Formula & lab value & Functional & Formation energy [eV per atom] \\
\hline
CoSn-type PbRh & formation enthalpy = -33 kJ/mol (high-temperature direct synthesis calorimetry) & vdW-DF3-opt2 & -0.03 \\
berthierite (FeSb$_2$S$_4$) & formation enthalpy = -256.2 kJ/mol (298.15 K, critical compilation of equilibrium and calorimetric data) & LAK & -0.35 \\